Simulation summary

1. Hf2CSi (space group Pmmn, no. 59): PET-MAD-S 1.6 (machine-learned potential) (remark: without LO-TO splitting) top zone-centre optical mode 588 1/cm
2. CaMnFeP2 (space group I-4m2, no. 119), (001) biaxial strain, ε = -1%: PET-OMat-S (machine-learned potential) volume 14.5 Å3/atom
3. GaAl4P5 (space group Imm2, no. 44): GFN1-xTB (tight binding) frequency of the lowest Γ-point optical mode (negative values denote imaginary frequencies) 81.96 1/cm
4. AgCuCl2 (space group R-3m, no. 166), at a pressure of 12 GPa: GFN1-xTB (tight binding) calculated Eg 0.71 eV
5. CuTlSe2 (space group I-42d, no. 122), (110) biaxial strain, ε = -0.75%: PBE+D3(BJ) volume 25.6 Å3/atom [experimental value: unstrained CuTlSe2 (I-42d): volume 24.81 Å³/atom (diffraction)]
6. GeSb2Te4, isolated sheet: LDA (VWN) calculated Eg 0.37 eV
7. GaScO3 (space group R-3c): MACE-MPA-0 (machine-learned potential) (remark: without LO-TO splitting) top zone-centre optical mode 627 1/cm
8. RbBSe3 (space group P2_1/c, no. 14), (100) biaxial strain, ε = -0.8%: DFT-r2SCAN volume 27.4 Å3/atom [experimental value: unstrained RbBSe3 (P21/c): volume 26.77 Å³/atom (diffraction)]
9. KMgAs (space group P4/nmm, no. 129): PET-OMAD-S (machine-learned potential) frequency of the lowest Γ-point optical mode (negative values denote imaginary frequencies) 98.57 1/cm
10. CdS (space group P6_3/mmc, no. 194), ε_[11-20] = +2%, uniaxial: DFT-PBEsol frequency of the lowest Γ-point optical mode (negative values denote imaginary frequencies) 51.99 1/cm
11. ZrVS4 (space group P-6m2, no. 187), (0001) biaxial strain, ε = -1%: DFT-PBE density of states N(E) averaged over approximately EF ± 0.2 eV 0.310 states/eV per atom, spin polarization near EF -50.46 %, highest spin moment of any atom 0.796 μB
12. Cu2BiGaO4 (space group P-3m1): MACE-MPA-0 (machine-learned potential) ΔEf -1.09 eV per atom
13. Co7Fe3 (space group P3m1): DFT-PBE density of states N(E) averaged over approximately EF ± 0.2 eV 1.102 states/eV per atom, spin polarization near EF -61.29 %, highest spin moment of any atom 2.407 μB
14. CuNiSn (space group I4/mmm, no. 139): DFT-PBE volume 15.2 Å3/atom
15. SnZnS2 (space group P-6m2, no. 187): DFT (LDA) volume 25.9 Å3/atom
16. rock-salt LiCl (space group Fm-3m, no. 225), ε_[111] = +2%, uniaxial: PET-MAD-S 1.6 (machine-learned potential) (remark: without LO-TO splitting) top zone-centre optical mode 185 1/cm [experimental value: LiCl (Fm-3m): highest zone-centre phonon 201 cm⁻¹ (film, far-infrared transmission)]